{"compound": "lithium tetraselenophosphate (Li3PSe4)", "space_group": "Pmn21, orthorhombic", "method": "DFT (PBEsol)", "electron effective mass m* [m_0]": 0.63}
{"compound": "RuCu3Al3", "space_group": "R3m, rhombohedral", "method": "optPBE-vdW", "theoretical energy band gap [eV]": 0.00}
{"compound": "Ca3Zn2As4", "space_group": "C2/m", "method": "PET-OMat-S (machine-learned potential)", "B0 [GPa]": 51}
{"compound": "Ir2CdGa", "space_group": "Fm-3m, cubic", "method": "PET-MAD-S 1.6 (machine-learned potential)", "E_f [eV/atom]": -0.04}
{"compound": "Pb3CdSe2Te2", "space_group": "R-3m, rhombohedral", "method": "DFT-LDA", "remark": "doubtful: it includes the strain energy of another functional's geometry", "E_f [eV/atom]": -0.42}
{"compound": "WFe2Ni", "space_group": "P4/mmm, tetragonal", "system": "(001) plane strained biaxially by -0.8%", "method": "PBEsol+SOC", "near-Fermi-level density of states (DOS, window half-width ≈ 0.2 eV) [states/eV per atom]": 0.829, "largest local magnetic moment (spin contribution) [Bohr magnetons]": 1.013, "largest magnitude of the atomic orbital moment μL [Bohr magnetons]": 0.036}
{"compound": "YGaH6", "space_group": "Fm-3m, cubic", "method": "RPA@r²SCAN", "E_f [eV/atom]": 0.04}
{"compound": "K7Li5Sb4O16", "space_group": "P2", "method": "DFT (PBEsol)", "E_f [eV/atom]": -1.65}
{"compound": "Fe8GaP4", "space_group": "I4/m, tetragonal", "method": "DFT (PBEsol)", "calculated density [g/cm^3]": 7.040, "mean distance to the closest neighbouring atom [angstrom]": 2.255, "a [angstrom]": 9.167, "lattice constant c [angstrom]": 3.595, "mean distance d_avg of the 6 nearest atoms from the P site [angstrom]": 2.253}
{"compound": "InAlS2", "space_group": "Ima2, orthorhombic", "method": "OFR2", "remark": "doubtful: it includes the strain energy of another functional's geometry", "ΔE relative to I4/mcm [meV/atom]": 73.31}
{"compound": "YIrSi3", "space_group": "I4mm, tetragonal", "method": "r2SCAN meta-GGA", "E_f [eV/atom]": -0.83}
{"compound": "Al6NP4As", "space_group": "P3m1, trigonal", "system": "at a pressure of 4 GPa", "method": "GFN1-xTB (tight binding)", "atomic volume [Å³ per atom]": 19.0}
{"compound": "CsHgCl3", "space_group": "Pm-3m, cubic", "system": "keeping the CsPbCl3 lattice", "method": "MACE-MPA-0 (machine-learned potential)", "transverse wave speed cT in a polycrystalline solid [km/s]": 0.970, "elastic Debye temperature θD [K]": 96.26}
{"compound": "Ca2Ir3As4", "space_group": "P4mm, tetragonal", "system": "+0.75% strain applied along the [001] axis", "method": "TM", "total energy per atom referenced to zero strain [meV/atom]": 0.375, "uniaxial tensile stress (negative in compression) [GPa]": 0.824}
{"compound": "Ir5CoAl4", "space_group": "P4/mmm, tetragonal", "system": "(001) plane strained biaxially by +1%", "method": "DFT-LDA", "atomic volume [Å³ per atom]": 13.1}
{"compound": "MgHgBe2Te4", "space_group": "R3m", "method": "DFT (PBEsol)", "electron effective mass m* [m_0]": 0.11}
{"compound": "Zr3Co4Si4", "space_group": "Immm", "system": "-2.4% biaxial strain in the (001) plane", "method": "r2SCAN meta-GGA", "remark": "doubtful", "total energy per atom referenced to zero strain [meV/atom]": 20.38}
{"compound": "CsLaSeTe", "space_group": "R3m, rhombohedral", "method": "DFT (PBEsol)", "elastic stiffness constant C13 [GPa]": 20.25, "elastic stiffness constant C33 [GPa]": 51.75, "elastic stiffness constant C44 [GPa]": 18.62, "isotropic Poisson ratio (VRH)": 0.269, "longitudinal sound speed in the polycrystalline material [km/s]": 3.177, "transverse wave speed cT in a polycrystalline solid [km/s]": 1.786}
{"compound": "Ga2O6BrCl", "space_group": "R3m, rhombohedral", "method": "r²SCAN0+SOC", "theoretical Eg^dir [eV]": 5.502}
{"compound": "In4Ga3P3As4", "space_group": "R3m, rhombohedral", "system": "at a pressure of 3 GPa", "method": "r2SCAN meta-GGA", "atomic volume [Å³ per atom]": 23.9}
{"compound": "K3SeO4F", "space_group": "P-43m, cubic", "method": "PET-OMat-S (machine-learned potential)", "B0 [GPa]": 28}
{"compound": "Rb2CdPbTe4", "space_group": "P4/nbm, tetragonal", "method": "PET-OMat-S (machine-learned potential)", "E_f [eV/atom]": -0.57}
{"compound": "copper(I) hexafluoroantimonate (CuSbF6)", "space_group": "P-3m1, trigonal", "method": "DFT (PBEsol)", "atomic volume [Å³ per atom]": 17.4}
{"compound": "Ti2FePt", "space_group": "P4/mmm", "method": "DFT (PBEsol)", "atomic volume [Å³ per atom]": 13.8}
{"compound": "Sr3Ni", "space_group": "P6322, hexagonal", "system": "keeping the Sr3Pt lattice", "method": "HSE06 hybrid DFT", "theoretical energy band gap [eV]": 0.00}
{"compound": "BaCu3InS4", "space_group": "Ama2, orthorhombic", "method": "AM05", "remark": "doubtful: it includes the strain energy of another functional's geometry", "E_f [eV/atom]": -0.71}
{"compound": "TaRhCo4", "space_group": "F-43m, cubic", "method": "optB88-vdW", "atomic volume [Å³ per atom]": 12.3}
{"compound": "IrPtCo6Si4", "space_group": "Pm, monoclinic", "system": "(001) plane strained biaxially by +1%", "method": "DFT-LDA", "magnetic moment [μ_B/atom]": 0.15}
{"compound": "titanium monoboride (TiB)", "space_group": "I41/amd, tetragonal", "method": "r2SCAN meta-GGA", "elastic stiffness constant C33 [GPa]": 450.6, "elastic stiffness constant C44 [GPa]": 198.4, "isotropic Poisson ratio (VRH)": 0.144, "longitudinal sound speed in the polycrystalline material [km/s]": 10.26, "transverse wave speed cT in a polycrystalline solid [km/s]": 6.617, "elastic Debye temperature θD [K]": 985.8, "lab value": "TiB (Pnma): Debye temperature 662 K (calorimetric, traces of TiB2, low-temperature specific heat)"}
{"compound": "Sr2LuAsO6", "space_group": "C2/m, monoclinic", "method": "WC", "remark": "doubtful", "directionally averaged hole effective mass (harmonic mean) [m_0]": 1.991}
{"compound": "C10HgMn2O10", "space_group": "P-1, triclinic", "system": "at a pressure of 3 GPa", "method": "optPBE-vdW", "atomic volume [Å³ per atom]": 13.6, "lab value": "C10HgMn2O10 (P-1) at ambient pressure: volume 16.19 Å³/atom (diffraction)"}
{"compound": "Ni8As2P", "space_group": "C2/m", "method": "MACE-MPA-0 (machine-learned potential)", "remark": "without LO-TO splitting", "top zone-centre optical mode [cm⁻¹]": 372}